At the MACE-MPA-0 (machine-learned potential) level, ZrGeO4 in Cmmm (+1.5% biaxial strain in the (001) plane, other dimensions held) shows an E(ε) − E(0) of 6.403 meV atom⁻¹ and a direction-averaged in-plane stress σip (positive for tension) of 5.703 GPa.
According to r2SCAN+SOC, Ga2S2Te in Cc (+3% uniaxial deformation along [100], cell otherwise fixed) has an E(ε) − E(0) of 3.735 meV atom⁻¹ and a uniaxial normal stress (compression negative) of 1.451 GPa.
At the r2SCAN+rVV10 level, 2H-tungsten(IV) telluride shows a mass density of 9.407 g/cc, a ⟨dNN⟩ of 2.726 angstrom, a cell parameter a of 3.545 angstrom, a cell length c of 14.24 angstrom and a minimum W–neighbor distance d_min of 2.726 angstrom. Measurements on WTe2 (orthorhombic, Pmn21) find a density of 9.43 g/cm³ (298 K).
At the HSE06 level, Sn2TiO4 in P-3m1 shows a theoretical band gap Eg of 2.55 eV. As measured, Sn2TiO4 (P42/mbc) has a band gap of 1.5 eV (powder, surface photovoltage spectroscopy).
At the PET-MAD-S 1.6 (machine-learned potential) level, ordered ZnGe0.5Si0.5N2 in I-4 (remark: without LO-TO splitting) shows a maximum zone-center phonon frequency (no LO-TO splitting) of 820 cm-1.
According to HSEsol, VRuCuZn in F-43m has a density of states N(E) averaged over approximately EF ± 0.2 eV of 0.345 states/eV per atom, a spin polarization P close to the Fermi level of 18.13 % and a highest spin moment of any atom of 1.708 Bohr magnetons.
According to PBEsol, NiSi2 in Fm-3m (+2% biaxial strain in the (001) plane, other dimensions held) has a density of states N(E) averaged over approximately EF ± 0.2 eV of 0.307 states/eV per atom, a mean Fermi velocity ⟨vF⟩ of 6.793 10⁵ m/s, an intraband plasma frequency ωp (isotropic average) of 5.605 eV, a ħω_p,ab of 5.654 eV, an unscreened plasma frequency along c of 5.504 eV and a mean ρ0 × λ over crystal directions of 12.59 10⁻¹⁶ Ω m². In experiments on unstrained NiSi2 (Fm-3m), the plasma energy is 4.6 eV (Drude fit to optical constants). In experiments on unstrained NiSi2 (Fm-3m), the plasma energy is 4.6 eV.
At the r2SCAN level, strontium trisulfide in Aea2 (remark: without LO-TO splitting) shows a maximum zone-center phonon frequency (no LO-TO splitting) of 483 cm-1.
According to HSE06, Lu2CuO4 in Cmce has a formation energy from the elements of -2.55 eV/atom.
According to PBEsol, PNO in Cc (+3% (001) biaxial strain) has a theoretical lowest direct bandgap of 5.269 eV.
According to HSE06, ordered Cd0.6Mg0.4S0.2Se0.8 in R3m has a theoretical lowest direct bandgap of 1.970 eV and a hole conductivity effective mass (directional harmonic mean) of 0.438 m_0.
At the AM05 level, Ag3InGa2Te6 in C2 shows a theoretical band gap Eg of 0.00 eV.
At the HSE06 level, WGeSi in I4mm shows a formation energy from the elements of -0.13 eV/atom.
At the LDA level, Ba2Rh2Zn in Immm shows a density of states N(E) averaged over approximately EF ± 0.2 eV of 0.391 states/eV per atom.
At the GW (G₀W₀@r2SCAN) level, ordered Mg0.5Hg0.5S in R-3m shows a theoretical band gap Eg of 3.16 eV.
At the PET-OMAD-S (machine-learned potential) level, Au3TaSe2Te2 in Cmm2 shows a volume of 28.9 Å^3/atom.